First-principles data

DFT (PBE) predicts that L10-ordered MnGa has a Drude plasma energy (along c) of 6.298 eV, a resistivity times mean free path, ρλ (mean over directions) of 10.18 10⁻¹⁶ Ω m², a resistivity times mean free path, ρλ (in the basal plane) of 11.36 10⁻¹⁶ Ω m² and a resistivity times mean free path, ρλ (along c) of 8.433 10⁻¹⁶ Ω m².
DFT (PBE) predicts that NiPt (R-3m) has a Drude plasma energy (along c) of 5.560 eV, a resistivity times mean free path, ρλ (mean over directions) of 5.732 10⁻¹⁶ Ω m², a resistivity times mean free path, ρλ (in the basal plane) of 5.196 10⁻¹⁶ Ω m² and a resistivity times mean free path, ρλ (along c) of 7.224 10⁻¹⁶ Ω m².
DFT (PBE) predicts that CrTiCN (R3m) has a Drude plasma energy (along c) of 5.282 eV, a resistivity times mean free path, ρλ (mean over directions) of 9.014 10⁻¹⁶ Ω m², a resistivity times mean free path, ρλ (in the basal plane) of 10.52 10⁻¹⁶ Ω m² and a resistivity times mean free path, ρλ (along c) of 7.006 10⁻¹⁶ Ω m².
DFT (PBE) gives NiCu (R-3m) a Drude plasma energy (along c) of 5.068 eV, a resistivity times mean free path, ρλ (mean over directions) of 6.537 10⁻¹⁶ Ω m², a resistivity times mean free path, ρλ (in the basal plane) of 5.705 10⁻¹⁶ Ω m² and a resistivity times mean free path, ρλ (along c) of 9.229 10⁻¹⁶ Ω m².
DFT (PBE) gives CuCoAl2 (P4/mmm) a Drude plasma energy (along c) of 5.779 eV, a resistivity times mean free path, ρλ (mean over directions) of 11.07 10⁻¹⁶ Ω m², a resistivity times mean free path, ρλ (in the basal plane) of 11.09 10⁻¹⁶ Ω m², a resistivity times mean free path, ρλ (along c) of 11.05 10⁻¹⁶ Ω m², a Poisson's ratio (Hill average) of 0.290 and a longitudinal speed of sound in a polycrystal of 6.315 km/s.
DFT (PBEsol) gives Co3Cu (P-6m2) a Drude plasma energy (along c) of 5.210 eV, a resistivity times mean free path, ρλ (mean over directions) of 7.032 10⁻¹⁶ Ω m², a resistivity times mean free path, ρλ (in the basal plane) of 6.414 10⁻¹⁶ Ω m² and a resistivity times mean free path, ρλ (along c) of 8.711 10⁻¹⁶ Ω m².
DFT (PBEsol) predicts that CoNi2Cu (P3m1) has a Drude plasma energy (along c) of 5.164 eV, a resistivity times mean free path, ρλ (mean over directions) of 6.491 10⁻¹⁶ Ω m², a resistivity times mean free path, ρλ (in the basal plane) of 5.649 10⁻¹⁶ Ω m² and a resistivity times mean free path, ρλ (along c) of 9.243 10⁻¹⁶ Ω m².
DFT (PBEsol) predicts that RuCo2Ni (P4/mmm) (remark: not the ground state) has a Drude plasma energy (along c) of 5.202 eV, a resistivity times mean free path, ρλ (mean over directions) of 5.124 10⁻¹⁶ Ω m², a resistivity times mean free path, ρλ (in the basal plane) of 4.628 10⁻¹⁶ Ω m² and a resistivity times mean free path, ρλ (along c) of 6.520 10⁻¹⁶ Ω m².
DFT (PBEsol) gives FeCo2Pd (P4/mmm) (using the FeCo2Ni cell parameters) a Drude plasma energy (along c) of 6.542 eV, a resistivity times mean free path, ρλ (mean over directions) of 6.412 10⁻¹⁶ Ω m², a resistivity times mean free path, ρλ (in the basal plane) of 6.382 10⁻¹⁶ Ω m² and a resistivity times mean free path, ρλ (along c) of 6.474 10⁻¹⁶ Ω m².
DFT (PBEsol) gives NbTiN2 (R3m) (using the HfTiN2 cell parameters) (remark: doubtful) a Drude plasma energy (along c) of 4.568 eV. Measurements on Ti0.5Nb0.5N (alloy, Fm-3m) find a plasma energy of 8.57 eV (film, ellipsometry).
DFT (PBEsol) predicts that WNbC (P3m1) (using the TaNbC cell parameters) (remark: doubtful) has a Drude plasma energy (along c) of 5.822 eV.
DFT (PBEsol) predicts that Fe2PtPd (I4/mmm) has a Drude plasma energy (along c) of 5.916 eV, a resistivity times mean free path, ρλ (mean over directions) of 8.237 10⁻¹⁶ Ω m², a resistivity times mean free path, ρλ (in the basal plane) of 7.518 10⁻¹⁶ Ω m² and a resistivity times mean free path, ρλ (along c) of 10.18 10⁻¹⁶ Ω m².
DFT (PBE) gives L10 FePt a Drude plasma energy (along c) of 5.993 eV, a resistivity times mean free path, ρλ (mean over directions) of 7.773 10⁻¹⁶ Ω m², a resistivity times mean free path, ρλ (in the basal plane) of 6.885 10⁻¹⁶ Ω m² and a resistivity times mean free path, ρλ (along c) of 10.47 10⁻¹⁶ Ω m².
PW91 gives rhombohedral Bi (R-3m) (pressure: 6 GPa) a Drude plasma energy (along c) of 2.216 eV.
DFT (PBEsol) predicts that FeCo2Ni (P-6m2) has a Drude plasma energy (along c) of 5.013 eV, a resistivity times mean free path, ρλ (mean over directions) of 6.565 10⁻¹⁶ Ω m², a resistivity times mean free path, ρλ (in the basal plane) of 6.078 10⁻¹⁶ Ω m² and a resistivity times mean free path, ρλ (along c) of 7.815 10⁻¹⁶ Ω m².
DFT (PBE) gives CoPtFe (I4mm) a Drude plasma energy (along c) of 5.041 eV, a resistivity times mean free path, ρλ (mean over directions) of 8.305 10⁻¹⁶ Ω m², a resistivity times mean free path, ρλ (in the basal plane) of 6.791 10⁻¹⁶ Ω m² and a resistivity times mean free path, ρλ (along c) of 14.98 10⁻¹⁶ Ω m².